DFT results

formula  space group  system  functional  remark  result  lab value
PtAu  R-3m  (10-10) surface, 4.1 Å film  DFT-PBE  -  surface energy per unit area 1.22 J m⁻²  -
MgHg2Te3 (1 0 0)  I-4m2  film 6.9 angstroms in thickness  DFT-PBEsol  -  computed electronic band gap 1.11 eV  -
In2GaTe2Se  P3m1  -  DFT-PBEsol  -  cell volume per atom 26.1 A^3/atom  -
ordered Sn0.5Ge0.5 (0 0 1)  Pmma  hydrogen-terminated film, 12.3 Å thick  DFT-PBEsol  -  work function 4.49 eV  -
Cd3TeSSe  Cm  -  PBE+D3(BJ)  -  electron effective mass m* 0.07 m_e  -
Sb4SeS3I4  Pm  -  PBE+D3(BJ)  -  density 5.527 g/cm³; nearest-neighbor distance averaged over all atoms 2.736 Å; a 8.478 Å; unit cell dimension b 4.070 Å; lattice parameter c 10.19 Å; cell angle beta (conventional cell) 90.59 deg  -
Rh (elemental rhodium)  -  (311) film, around 11 angstroms thick, outermost rhodium swapped out for ruthenium  DFT-PBEsol  -  nearest-neighbor distance averaged over all atoms 2.588 Å; thickness d from the bottommost to the topmost atom 9.884 Å; nearest-neighbor distance between a substituted site and the rest of the film 2.542 Å  -
CoSO  P3m1  sheet, 1L  DFT (LDA)  doubtful  work function 5.32 eV  -
cubic diamond (carbon)  -  (1 1 0) face, hydrogen-terminated film, 5.0 Å thick  BLYP  doubtful  computed electronic band gap 3.48 eV  bulk C (diamond, Fd-3m): band gap 5.4 eV (300 K)
Al3Ag  Pm-3m  -  DFT-PBE  doubtful: the cell and its end members may not have kept one structure  ΔH_mix from the Fm-3m end members Al and Ag 33.44 meV per atom  -
Ga5AlAs4Sb2  P1  -  DFT (r2SCAN)  -  a 4.125 Å; unit cell dimension b 7.151 Å; lattice parameter c 10.90 Å  -
AlCu (11-20)  P-6m2  film 9.8 angstroms in thickness  DFT-PBEsol  doubtful: it includes the strain energy of another functional's geometry  surface energy per unit area 1.25 J m⁻²  -
Ga2AuBi3  P6/mmm  -  PBE+D3(BJ)  -  electronic density of states near the Fermi level (within about 0.2 eV) 0.465 states/eV per atom  -
SnGeO4  Cmmm  (010) surface, 6.6 Å film  BLYP  doubtful: it includes the strain energy of another functional's geometry  surface energy per unit area 0.50 J m⁻²  -
O3-NaScO2 (11-20)  -  film 9.4 angstroms in thickness  DFT-PBEsol  -  computed lowest direct band-gap energy E_dir 3.118 eV  -
FeMoSi2  P21  (001) surface, 4.7 Å film  DFT-PBEsol  -  nearest-neighbor distance averaged over all atoms 2.385 Å; distance between the top and bottom atomic planes of the slab 3.277 Å; minimum nearest-neighbour distance 2.339 Å  -
Ga3P2As  P3m1  sulfur-for-phosphorus substitution (S_P) (site 2 of 2), 1 of 8 replaced  WC  -  computed ε(lowest unoccupied) − ε(highest occupied) 0.000 eV  -
B19 WIr  -  -  DFT (r2SCAN)  -  heat of formation -0.30 eV atom⁻¹  -
CsCdBr3 (cesium cadmium tribromide)  P63/mmc  -  DFT-PBEsol  -  computed lowest direct band-gap energy E_dir 2.848 eV  optical gap 4.1 eV (experimental value quoted from earlier work)
Pd2Ni3 (0 0 1)  C2/m  film 5.5 angstroms in thickness  DFT-PBEsol  -  magnetization M 0.60 μB per atom  -
Ba2AgSi3  Fddd  -  DFT-PBEsol  -  computed ε(lowest unoccupied) − ε(highest occupied) 0.000 eV  -
ordered In0.6Ga0.4Sb  C2  -  DFT-PBEsol  without LO-TO splitting  highest-frequency Γ mode without LO–TO splitting 202 cm^-1  -
W2Mo2Se7Te  Pm  sheet, 1 layer  HSEsol  doubtful  electron affinity χ 3.68 eV  -
CsGaS2-mC16 (0 0 1)  -  film 5.5 angstroms in thickness  PBE+D3(BJ)  doubtful: it includes the strain energy of another functional's geometry  surface energy per unit area 0.43 J m⁻²  -
CoNi2Cu (1 1 0)  Pmm2  film 4.0 angstroms in thickness  DFT-PBEsol  -  magnetization M 0.79 μB per atom  -
α-quartz silicon(IV) oxide (10-10)  P3121  film 11.6 angstroms in thickness  HSE06@PBE  -  electron affinity χ 4.50 eV  SiO2 (amorphous): electron affinity 0.9 eV (298 K)
AgInS2 (silver indium disulfide)  Pna21  (0 1 0) face, film 4.1 angstroms in thickness  HSE06@PBE  -  computed lowest direct band-gap energy E_dir 3.188 eV  bulk AgInS2 (Pna21): band gap 1.94 eV (powder, diffuse reflectance)
Ag9InGaBi  P3  -  DFT-PBE  -  a 6.025 Å; lattice parameter c 7.371 Å  -
GeSi5  Imm2  (100) surface, 5.8 Å film, hydrogen-capped  DFT-PBE  -  ionisation energy 4.70 eV  -
Li2NbOsO6  R-3  antimony-for-niobium substitution (Sb_Nb), 1 of 4 replaced  DFT (LDA)  -  electronic density of states near the Fermi level (within about 0.4 eV) 0.518 states/eV per atom  -
L12 Fe3Pd (1 1 1)  -  film 4.3 angstroms in thickness  DFT-PBE  -  surface energy per unit area 1.83 J m⁻²  -
wurtzite cadmium monosulfide  P63mc  -  DFT-PBEsol  -  cell volume per atom 24.8 A^3/atom  volume 25.12 Å³/atom (diffraction)